DFT results

Within DFT (r2SCAN), LiRhS₂ (space group P3̄m1) is found to have an atomic volume of 16 Å³ per atom.

SrCaGe (space group P4/nmm) was studied in DFT (r2SCAN), where its atomic volume equals 32 Å³ per atom. In experiments on SrCaGe (Pnma), the volume is 30.77 Å³/atom (diffraction).

Within AM05, Cs2As3 (space group Fmmm) is found to have an atomic volume of 41 Å³ per atom.

Within DFT (PBEsol), barium metatantalate (space group C2/m) is found to have an atomic volume of 15 Å³ per atom.

Within MACE-MPA-0 (machine-learned potential), Sc₃Se₂S₂ (space group P1̄) is found to have an atomic volume of 21 Å³ per atom.

Within DFT (r2SCAN), BaAgF6 (space group C2/m) is found to have an atomic volume of 15 Å³ per atom.

Within PET-OMat-S (machine-learned potential), Ta₂NbW₂Mo₄ (space group C2/m) is found to have an atomic volume of 17 Å³ per atom.

CuBO₂ (space group I4̄2d) was studied in r2SCAN+D3(BJ)-ATM, where its atomic volume equals 8 Å³ per atom.

Within PET-MAD-S 1.6 (machine-learned potential), W₃B (space group Cmcm) is found to have an atomic volume of 13 Å³ per atom.

Within SevenNet-0 (machine-learned potential), ScIr₂As₂ (space group Fmmm) is found to have an atomic volume of 17 Å³ per atom.

La₄SbSe₃ (space group Pmmm) was studied in DFT (r2SCAN), where its atomic volume equals 30 Å³ per atom.

Within HSE06+D3, Ba₅Pb₃O₈ (space group I4mm) is found to have an atomic volume of 20 Å³ per atom.

Within hybrid DFT (HSE06), AgCd₂InSe₄ (space group Fmm2) is found to have an atomic volume of 29 Å³ per atom.

Within DFT (PBEsol), Ba₃SrSb₄O₁₄ (space group Amm2) is found to have an atomic volume of 15 Å³ per atom.

Within DFT (PBEsol), Ba₃Sr₅S₈ (space group Amm2) is found to have an atomic volume of 28 Å³ per atom.

Within r2SCAN+rVV10, Pd₃AsSe (space group C2/m) is found to have an atomic volume of 18 Å³ per atom.

Within rev-vdW-DF2, Nb₄Te₇S (space group P3m1) is found to have an atomic volume of 25 Å³ per atom.

Au₂Cu₂Sn (space group P4/mbm) was studied in DFT (r2SCAN), where its atomic volume equals 16 Å³ per atom.

Ni₂AuSn₂ (space group P3m1) was studied in SevenNet-0 (machine-learned potential), where its atomic volume equals 18 Å³ per atom.

Within DFT (PBEsol), Fe₃Co₅Ni₂ (space group Cm) is found to have an atomic volume of 11 Å³ per atom.

PdAs2O6 (space group P-31m) was studied in DFT (PBEsol), where its atomic volume equals 11 Å³ per atom.

RuPdGa2 (space group Fm-3m) was studied in PET-OMat-S (machine-learned potential), where its atomic volume equals 14 Å³ per atom.

HfBi₂ (space group P4/nmm) was studied in DFT (PBEsol), where its atomic volume equals 26 Å³ per atom.

Within DFT (r2SCAN), Nb₂VWC₃ (space group R3m) is found to have an atomic volume of 12 Å³ per atom.